First-principles data

wurtzite GaSb
functional: r²SCAN
volume: 28.8 Å³ per atom

LuScCu2O2Te2 [P4mm, #99]
functional: r²SCAN
volume: 17.4 Å³ per atom

Ca2PtAuP2 [P-6m2, #187], +3% biaxial strain in the (001) plane
functional: optPBE-vdW
volume: 21.7 Å³ per atom

Mg6La4CuAg [Fmm2, #42]
functional: r2SCAN+SOC
volume: 26.6 Å³ per atom

Mg2SSe [I-42d, #122]
functional: PBEsol
volume: 24.3 Å³ per atom

AgAuSn8 [C222, #21], -1% biaxial strain in the (100) plane
functional: PET-OMat-S (machine-learned potential)
volume: 26.3 Å³ per atom

Ta8Co3C [P422, #89]
functional: MACE-MPA-0 (machine-learned potential)
volume: 15.0 Å³ per atom

Si3GeSn2 [P3m1, #156]
functional: GAM
volume: 26.0 Å³ per atom

Hg4Se2STe [Amm2, #38]
functional: HSE06
volume: 30.0 Å³ per atom

K2ThCu2S4 [C2/m, #12], at 6 GPa
functional: PBEsol
volume: 20.1 Å³ per atom

Zr2TaAuN [P4/mmm, #123]
functional: MACE-MPA-0 (machine-learned potential)
volume: 16.7 Å³ per atom

KTlSe3 [Cmc21, #36]
functional: LDA
volume: 26.9 Å³ per atom

Na3Ag3Sb2 [R-3m, #166], +1% uniaxial strain along [0001]
functional: r2SCAN0
volume: 26.3 Å³ per atom

V2AuC [R-3m, #166]
functional: r²SCAN
volume: 12.4 Å³ per atom

LaHgBiO [P4/nmm]
functional: r²SCAN
volume: 24.2 Å³ per atom

L12 Ni3Sn [Pm-3m, #221], -0.8% uniaxial strain along [001]
functional: HISS
volume: 12.3 Å³ per atom
expt.: unstrained Ni3Sn (Pm-3m): volume = 13.03 Å³/atom (diffraction)

TaRhCo [P63/mmc], -1.5% biaxial strain in the (0001) plane
functional: PBEsol
volume: 13.2 Å³ per atom

InB3P2As2 [Amm2, #38]
functional: PBEsol
volume: 15.9 Å³ per atom

GeSn5C2 [R3m, #160]
functional: PET-MAD-S 1.6 (machine-learned potential)
volume: 22.2 Å³ per atom

MgCd2Se3 [P-3m1, #164]
functional: r²SCAN
volume: 22.2 Å³ per atom

Be3ZnSeTe3 [Pm], -2% biaxial strain in the (100) plane
functional: PET-OMAD-S (machine-learned potential)
volume: 21.5 Å³ per atom

InGaNAs [P3m1, #156]
functional: BEEF-vdW
volume: 20.1 Å³ per atom

Nb3Pd2 [I4/mmm], +3% biaxial strain in the (001) plane
functional: PET-OMat-S (machine-learned potential)
volume: 17.4 Å³ per atom

Li2MgCdAs2 [P-4m2, #115]
functional: LAK
volume: 20.8 Å³ per atom